DFT results

With WC, we obtain for BSiPN₄ (R3) a computed bandgap of 4.05 eV.

Experiment gives unstrained MgCN2 (R-3m) a = 3.273, c = 14.128 Å (powder X-ray diffraction). With DFT-r2SCAN, we obtain for MgCN₂ (R3̄m) (+2% biaxial strain in the (0001) plane) a unit-cell parameter a of 3.329 Å, a unit cell dimension c of 14.04 Å, a ρ_calc of 2.377 g/cm3, a mean nearest-neighbour (NN) spacing of 1.474 Å, a shortest C–neighbor distance in the first coordination shell of 1.225 Å and a distance from carbon to the furthest atom in its first coordination sphere of 1.225 Å.

Calculations on KrH₂ (P4₂/mnm) with rVV10 yield a computed smallest direct gap of 7.941 eV.

With rVV10, we obtain for Sr₂CuI₆ (C2/m) an E_f of -1.49 eV/atom.

With r2SCANh, we obtain for Al₂SSe₂ (C2/m) a computed smallest direct gap of 3.028 eV.

Calculations on MgCd₄SeTe₄ (Imm2) with r2SCAN+SOC yield an average electron effective mass of 0.11 m_e.

Calculations on Cu₂In (C2/c) with MS-B86bl yield a DOS within ~0.2 eV of E_F of 0.279 states/eV per atom.

Calculations on AgCuMgSnTe₄ (I4̄) (+2% uniaxial strain along [001]) with DFT-PBEsol yield an E_strain of 1.038 meV atom⁻¹ and a uniaxial stress σ (positive in tension) of 0.549 GPa.

With SCAN, we obtain for Ti3InN (Pm-3m) (+4.5% uniaxial strain along [001]) a uniaxial stress σ (positive in tension) of 1.930 GPa.

With r2SCAN+D3(BJ), we obtain for Ti₂S₃Se (C2/m) an E_f of -1.52 eV/atom.

Calculations on CoNiPd (Imm2) with DFT-PBEsol yield a bulk modulus B_0 of 219 GPa.

Calculations on InGaAlSb₃ (Pmm2) with DFT-PBEsol (remark: without LO-TO splitting) yield a highest-frequency Γ mode without LO–TO splitting of 316 cm^-1.